DFT results

TiCoIrAl in Pmmm, -2% biaxial strain parallel to (010) by DFT (PBE) (remark: doubtful) → energy relative to the unstrained cell 12.83 meV/atom
ReMoSe4 in P-6m2 by rev-vdW-DF2 → net moment 0.1 μB per atom
2H-indium monoarsenide by PET-OMAD-S+D3(BJ) (machine-learned potential) → shear modulus (Hill average) 23.83 GPa, Young's modulus (Hill average) 62.94 GPa, elastic constant C11 92.29 GPa, elastic constant C12 47.75 GPa, elastic constant C13 35.16 GPa, elastic constant C33 105.9 GPa [expt.: InAs (F-43m): shear modulus 29.5 GPa (isotropic average of measured elastic constants), Young's modulus 74 GPa]
Cd2PbSSe2 in I-4m2 by DFT-LDA → mean electron mass 0.24 electron masses
Sr2SnPbO6 in Fm-3m by MACE-MPA-0+D3(BJ) (machine-learned potential) → longitudinal speed of sound in a polycrystal 5.756 km/s, transverse speed of sound in a polycrystal 3.156 km/s, elastic Debye temperature 428.9 K
Pt3NiSi4 in Pm, -2% biaxial strain in the (001) plane by PET-OMAD-S (machine-learned potential) → energy relative to the unstrained cell 9.743 meV/atom, mean in-plane stress, positive in tension -5.702 GPa
face-centered cubic elemental rhodium by PW91+SOC → density of states within about 0.2 eV of the Fermi level 1.274 states/eV per atom, mean Fermi velocity 6.076 10⁵ m/s
InBP2 in R3m by PBE+D3 → density of states within about 0.2 eV of the Fermi level 0.066 states/eV per atom
MoSe2, sheet, -0.5% biaxial strain in its plane by revPBE (remark: without LO-TO splitting) → top optical phonon 333 cm⁻¹
InGaO3 in R-3, -0.5% biaxial strain parallel to (0001) by CHGNet 0.3.0 (machine-learned potential) → energy relative to the unstrained cell 0.500 meV/atom, mean in-plane stress, positive in tension -1.421 GPa
MgSnN2 in P3m1 by DFT (PBE) → bulk modulus 113 GPa
delta′-NbN in P63/mmc, at 20 GPa by PET-OMAD-S (machine-learned potential) → volume 10 Å³ per atom [expt.: NbN (P63/mmc) at ambient pressure: volume 10.55 Å³/atom (diffraction)]
InGaSeTe in R3m by r2SCAN meta-GGA (remark: doubtful: it includes the strain energy of another functional's geometry) → energy of formation -0.6 eV per atom
ordered CoAgIn1.5Al1.5 in Pm, -1.5% biaxial strain parallel to (001) by vdW-DF-C09 → volume 17 Å³ per atom
Ga5InAs6 in P3m1 by DFT (PBEsol) → energy of formation -0.3 eV per atom
ordered Sn0.5Si0.5O2 in Pc, +2% biaxial strain parallel to (001) by rigid-ion Morse (force field) (remark: doubtful: it relaxed to a cell whose proportions differ from the given one's by over 8%) → volume 17 Å³ per atom
MnPtNi in P3m1 by DFT (PBEsol) (remark: not the ground state) → volume 13 Å³ per atom
Cu2CdSnO4 in C2/m by DFT (PBEsol) (remark: doubtful) → shortest distance from Cu to its first shell of neighbours 1.840 Å, longest distance from Cu to its first shell of neighbours 1.851 Å
W2Ga2BC in Amm2 by DFT (PBEsol) → volume 13 Å³ per atom
GaBN2 in P3m1 by PET-OMat-S (machine-learned potential) → bulk modulus 228 GPa
LaY in P-6m2 by DFT (PBE) → lowest optical phonon at the zone centre (negative if imaginary) 58.34 cm⁻¹
CaCuSi in P-62m by DFT (PBEsol) → volume 18 Å³ per atom
TiReSe4, sheet by MS2 → work function 5.4 eV
La2LuAlO6 in C2/m by DFT (PBEsol) → hole mass (harmonic mean over directions) 1.335 m_e
ilmenite CdSnO3 in R-3 by HSE06@PBE → calculated band gap 2.7 eV [expt.: band gap 3.07 eV (ilmenite)]
TaWO5 in Pmma, at the lattice parameters of RuWO5 by DFT (PBE) → density of states within about 0.4 eV of the Fermi level 0.262 states/eV per atom
ordered NbAs0.25P0.75 in C2, +1.5% biaxial strain in (001), no Poisson relaxation by DFT (PBE) → energy relative to the unstrained cell 9.431 meV/atom, mean in-plane stress, positive in tension 6.208 GPa
ordered In0.75Ga0.25Te0.5Se0.5 in P3m1, -2% uniaxial strain parallel to [1-100] by r2SCAN+D3(BJ) → mean transverse strain 0.521 %
CuGaW2O8 in C2/c, at the lattice parameters of CuInW2O8 by B3LYP → calculated smallest direct gap 2.077 eV
InTlAlAs3 in Cm by PET-OMat-S (machine-learned potential) → shear modulus (Hill average) 26.33 GPa, Young's modulus (Hill average) 67.10 GPa, Poisson's ratio (Hill average) 0.274, longitudinal speed of sound in a polycrystal 3.880 km/s, transverse speed of sound in a polycrystal 2.164 km/s, elastic Debye temperature 235.9 K
Nb2RuPt in P4/mmm by MACE-MPA-0 (machine-learned potential) → elastic constant C44 71.38 GPa, Poisson's ratio (Hill average) 0.354, longitudinal speed of sound in a polycrystal 4.826 km/s, transverse speed of sound in a polycrystal 2.295 km/s, elastic Debye temperature 301.6 K
rock salt vanadium(IV) carbide, at 20 GPa by optB88-vdW (remark: without LO-TO splitting) → top optical phonon 595 cm⁻¹